First-principles data

Compound & Space group & Case & measured & Method & Remark & Result \\
\hline
Cd$_{8}$S$_{7}$Se & #156 & - & - & DFT (LDA) & - & density 5.174 g/cm³; mean distance to the nearest neighbour 2.495 Å; lattice constant a 4.086 Å; lattice constant c 26.70 Å; mean distance from the Cd site to its 4 nearest neighbours 2.503 Å \\
Fe2O3 & R-3c & +2% biaxial strain in the (0001) plane & - & rigid-ion Morse (force field) & - & energy relative to the unstrained cell 9.296 meV/atom; mean in-plane stress, positive in tension 7.689 GPa \\
AlAgMn$_{2}$ & #123 & alternating spin-up and spin-down (001) planes & - & DFT (r2SCAN) & - & magnetic moment 0.00 μB/atom \\
Ti$_{6}$CP$_{5}$ & #10 & - & - & DFT (PBEsol) & doubtful: the average over energy may be far from the value at the Fermi level itself, and can even change the other way & density of states within about 0.4 eV of the Fermi level 0.556 states/eV per atom \\
ZrWSe$_{4}$ & #187 & - & - & PBE+D3(BJ) & - & volume 21.9 Å³/atom \\
Sn$_{2}$Au$_{3}$Ni$_{3}$ & #6 & - & - & PET-OMat-S (machine-learned potential) & - & bulk modulus 116 GPa \\
TaCo2 & Fd-3m & - & - & DFT (PBEsol) & - & magnetic moment 0.18 μB/atom \\
2H delafossite InCuO$_{2}$ & - & biaxial ε$_{∥}$ = +1.6%, (11$\bar{2}$0) plane & unstrained InCuO2 (3-layer polytype, R-3m): highest zone-centre phonon 678 cm⁻¹ (powder, Raman) & DFT (PBE) & without LO-TO splitting & highest zone-center phonon 645 cm-1 \\
spinel V$_{3}$O$_{4}$ & - & biaxial ε$_{∥}$ = -1.2%, (001) plane & - & MS2 & - & density of states within about 0.4 eV of the Fermi level 0.321 states/eV per atom; spin polarisation near the Fermi level 98.13 %; largest spin moment on one atom 2.221 μB; energy relative to the unstrained cell -12.27 meV/atom; mean in-plane stress, positive in tension 0.449 GPa \\
ZrCl$_{4}$ & #13 & - & - & DFT (LDA) & doubtful & hole mass (harmonic mean over directions) 1.727 m_e \\
Ta$_{2}$NiO$_{6}$ & #2 & - & - & DFT (r2SCAN) & - & magnetic moment 0.22 μB/atom \\
ZrHfSiGeTe$_{8}$ & - & two-dimensional structure & - & DFT (PBE) & - & ionization potential 4.71 eV \\
TiSi$_{2}$O$_{6}$ & #21 & - & - & DFT (r2SCAN) & - & hole mass (harmonic mean over directions) 2.130 m_e \\
GaScY$_{2}$N$_{4}$ & #139 & - & - & SevenNet-l3i5 (machine-learned potential) & - & volume 13.1 Å³/atom \\
ZnCdMg$_{2}$S$_{4}$ & #6 & - & - & DFT (LDA) & doubtful: it includes the strain energy of another functional's geometry & formation energy -1.14 eV/atom \\
AlCl3 & C2/m & +1% uniaxial strain along [010] & unstrained AlCl3 (C2/m): volume 22.09 Å³/atom (diffraction) & PBEsol+D3 & - & volume 21.0 Å³/atom \\